DFT results

Formula; Symmetry; Case; Theory; Remark; Result; measured
alpha-tin; Fd-3m; under biaxial strain of +3% in the (001) plane; PBEsol; without LO-TO splitting; highest Γ-point phonon frequency 176 cm⁻¹; Sn (diamond cubic (alpha-Sn), Fd-3m): highest zone-centre phonon 198 cm⁻¹ (film, 300 K, Raman spectroscopy)
Ta2NbRu3; P4/mmm; -; PBEsol; -; "C33 348.5 GPa; C44 75.93 GPa; Drude plasma energy ħω_p averaged over directions 4.640 eV; basal-plane Drude plasma energy ħω_p 4.890 eV; intraband plasma energy for polarisation parallel to the c axis 4.095 eV; mean ρ_0 × λ over crystal directions 10.79 10⁻¹⁶ Ω m²"; -
cubic boron arsenide; F-43m; under biaxial strain of -1.2% in the (001) plane; GFN1-xTB (tight binding); -; atomic volume 12.8 Å3/atom; unstrained BAs (F-43m): volume 13.63 Å³/atom (diffraction)
CaZn5; P6/mmm; -; PBEsol; -; heat of formation -0.23 eV atom⁻¹; formation enthalpy -138.1 kJ/mol (ξ)